DFT results

Within r2SCAN, Fe9Ge [C2/m] is found to have a bulk modulus of 174 GPa.

Ba5IrAu2 [C2/c] was studied in r2SCAN, where its net magnetization equals 0.00 Bohr magnetons per atom.

Within r2SCAN, AlTi2V2N3 [P6_3/mmc, No. 194] (ISPIN = 1) is found to have a mean atomic volume of 10.7 Å3/atom.

FeO (iron(II) oxide) [C2/c, No. 15] was studied in r²SCAN+U+rVV10, where its mean atomic volume equals 10.2 Å3/atom. When FeO (R-3m) is measured, the volume is 10.05 Å³/atom (10 K, diffraction).

Sc3TaN4 [Cmmm, No. 65] was studied in r2SCAN, where its theoretical density equals 7.01 g/cm3, its energy relative to competing phases equals 35 meV/atom, its cohesive energy per atom equals 6.90 eV per atom and its electronic density of states at the Fermi level N(EF) equals 0.21 per eV per atom.

A (211)-oriented surface of Mo6ZnSi [Pm-3, No. 200] was studied in r2SCAN, where its workfunction equals 4.19 eV.

Within r2SCAN, Ca2Al2O5 (dicalcium aluminate) [Ima2, No. 46] is found to have a mean atomic volume of 11.3 Å3/atom.

Ni2GaGe3 [P-4m2] was studied in r2SCAN, where its theoretical density equals 7.46 g/cm3, its energy relative to competing phases equals 36 meV/atom, its cohesive energy per atom equals 4.16 eV per atom and its electronic density of states at the Fermi level N(EF) equals 0.32 per eV per atom.

Within PBEsol, Y2AuS [Cmcm, No. 63] is found to have a G of 38 GPa and a tensile modulus of 99.9 GPa.

Cs2AgAlF6 [Fm-3m] was studied in HSE06, where its theoretical smallest direct gap equals 5.70 eV and its theoretical band gap with SOC equals 5.62 eV.

Within PBEsol+DMFT at 600 K with a fixed double counting, paramagnetic, CuAu-I-type platinum manganese is found to have a DMFT spectral gap in the paramagnetic state of 0.0 eV, a maximum root-mean-square z component of the instantaneous local moment in DMFT of 4.03 μB and a largest PM-state long-lived site magnetic moment along one axis calculated with DMFT of 3.93 μB. Experiment gives MnPt (P4/mmm) a band gap of 0 eV (metallic, no gap).

V3CAs [Cmcm, No. 63] was studied in PBEsol, where its net magnetization equals 0.00 Bohr magnetons per atom.

Within r2SCAN, LiBa2Fe2N3 [C2/c, No. 15] is found to have a net magnetization of 0.00 Bohr magnetons per atom.

Within G0W0 from HSE06, Tl2Sr2O5 [Cmc2_1, No. 36] is found to have a smallest direct quasiparticle gap from G0W0 on top of HSE06 of 3.15 eV and a difference between the lowest direct and fundamental band gaps (E_dir − Eg) from G₀W₀ on top of HSE06 of 0.38 eV.

The (11-1) surface of RbTlGeS3 [C2/m] was studied in r²SCAN+rVV10, where its surface energy γ equals 0.23 J m⁻².

CoNi [P-6m2, No. 187] was studied in PBEsol+DMFT at 600 K with a fixed double counting, paramagnetic, where its DMFT spectral gap in the paramagnetic state equals 0.0 eV, its m*/m_DFT from DMFT equals 2.26, its Sommerfeld constant per formula unit calculated within DMFT equals 37.6 mJ/(mol K²), its maximum root-mean-square z component of the instantaneous local moment in DMFT equals 1.66 μB and its largest PM-state long-lived site magnetic moment along one axis calculated with DMFT equals 0.94 μB.

The (001) surface of PrTiN2 [Pmmn] was studied in r2SCAN, where its workfunction equals 1.90 eV.

A (10-11)-oriented surface of MnS (manganese sulfide) [P6_3/mmc, No. 194] was studied in r2SCAN, where its surface energy γ equals 0.70 J m⁻².

A (411)-oriented surface of SrAg9Al2 [I4_1/amd, No. 141] was studied in r2SCAN, where its surface energy γ equals 0.97 J m⁻².

RbK2Ag3Sb2 [R-3m] was studied in r²SCAN+rVV10, where its net magnetization equals 0.00 Bohr magnetons per atom.

Within r2SCAN, Ba5Ru2O10 [P6_3/mmc, No. 194] is found to have a net magnetization of 0.00 Bohr magnetons per atom.

Within r²SCAN+rVV10, SmTl [P4/mmm, No. 123] is found to have a theoretical density of 10.62 g/cm3, an energy relative to competing phases of -19 meV/atom and an electronic density of states at the Fermi level N(EF) of 0.58 per eV per atom.

Cs2SiP2 [Ibam, No. 72] was studied in r2SCAN, where its formation energy from the elements equals -0.62 eV per atom.

ZnAlAsS [R3m, No. 160] was studied in AFQMC on cohesion (with the RPA's size correction), where its atomisation energy per atom calculated with AFQMC equals 3.56 eV per atom and its correlation fraction of the cohesive energy (E_coh^corr/E_coh) equals 38.5 %.